NaSnP (P3m1)
functional: r2SCAN+rVV10
remark: without LO-TO splitting
top optical phonon: 315 cm⁻¹

Na2TiO3 (C2/c)
functional: HSE06
remark: without LO-TO splitting
top optical phonon: 813 cm⁻¹

arsenopyrite-type RuSbTe
functional: r2SCAN
remark: without LO-TO splitting
top optical phonon: 255 cm⁻¹

ZnCl2 (P3121)
functional: r2SCAN+rVV10
remark: without LO-TO splitting
top optical phonon: 325 cm⁻¹

KNO2 (Cm)
functional: r2SCAN+rVV10
remark: without LO-TO splitting
top optical phonon: 1355 cm⁻¹

OsPS (P21/c)
functional: r2SCAN
remark: without LO-TO splitting
top optical phonon: 513 cm⁻¹

Ta2H7SiAs3O18 (P1)
functional: r2SCAN
remark: without LO-TO splitting
top optical phonon: 3713 cm⁻¹

LuNbO4 (I41/amd)
functional: r2SCAN
remark: without LO-TO splitting
top optical phonon: 917 cm⁻¹

Cu2CdTiSe4 (I-42m)
functional: r2SCAN+rVV10
remark: without LO-TO splitting
top optical phonon: 330 cm⁻¹

double perovskite Sr2AlTaO6 (Fm-3m)
functional: r2SCAN
remark: without LO-TO splitting
top optical phonon: 868 cm⁻¹

NaAlSiO4 (I-4)
functional: PBEsol
remark: without LO-TO splitting
top optical phonon: 946 cm⁻¹

Zn2(TeO3)Br2 (Pccn)
functional: r2SCAN+rVV10
remark: without LO-TO splitting
top optical phonon: 788 cm⁻¹

K3VO4 (I-42m)
functional: r2SCAN
remark: without LO-TO splitting
top optical phonon: 830 cm⁻¹

TlBiGe2Se6 (P1)
functional: r2SCAN+rVV10
remark: without LO-TO splitting
top optical phonon: 298 cm⁻¹

NaRaF3 (P4/mbm)
functional: r2SCAN+rVV10
remark: without LO-TO splitting
top optical phonon: 414 cm⁻¹

Na2CdSiS4 (I-4)
functional: r2SCAN
remark: without LO-TO splitting
top optical phonon: 513 cm⁻¹

alpha-Li3BN2
functional: r2SCAN+rVV10
remark: without LO-TO splitting
top optical phonon: 1725 cm⁻¹

AgScP2S6 (P-31c)
functional: r2SCAN+rVV10
remark: without LO-TO splitting
top optical phonon: 567 cm⁻¹

BaHSBr (P63mc)
functional: r2SCAN+rVV10
remark: without LO-TO splitting
top optical phonon: 2698 cm⁻¹

CaZn(SeCN)4 (P1)
functional: r2SCAN
remark: without LO-TO splitting
top optical phonon: 2187 cm⁻¹

Tl2Hg2ZnSe4 (C2/c)
functional: r2SCAN+rVV10
remark: without LO-TO splitting
top optical phonon: 239 cm⁻¹

NaCaN (P4/nmm)
functional: r2SCAN
remark: without LO-TO splitting
top optical phonon: 431 cm⁻¹

K2Pd(CN)4 (I41/amd)
functional: HSE06
remark: without LO-TO splitting
top optical phonon: 2265 cm⁻¹

HgSnF6 (R-3)
functional: r2SCAN
remark: without LO-TO splitting
top optical phonon: 589 cm⁻¹

Pb2P2S6 (P21/c)
functional: r2SCAN+rVV10
remark: without LO-TO splitting
top optical phonon: 590 cm⁻¹

CdTe
functional: r2SCAN+rVV10
remark: without LO-TO splitting
top optical phonon: 140 cm⁻¹
lab value: highest zone-centre phonon = 141 cm⁻¹ (Raman scattering)

LiCaBi (Pnma)
functional: r2SCAN+rVV10
remark: without LO-TO splitting
top optical phonon: 352 cm⁻¹

NaMgCoH6 (F-43m)
functional: r2SCAN
remark: without LO-TO splitting
top optical phonon: 2077 cm⁻¹

BaBeB2O5 (C2)
functional: r2SCAN+rVV10
remark: without LO-TO splitting
top optical phonon: 1389 cm⁻¹

RbTlWO4 (C2/c)
functional: r2SCAN
remark: without LO-TO splitting
top optical phonon: 924 cm⁻¹

TiSnO4 (I41md)
functional: r2SCAN
remark: without LO-TO splitting
top optical phonon: 780 cm⁻¹

Mg2WRe2O12 (P21/c)
functional: r2SCAN
remark: without LO-TO splitting
top optical phonon: 1043 cm⁻¹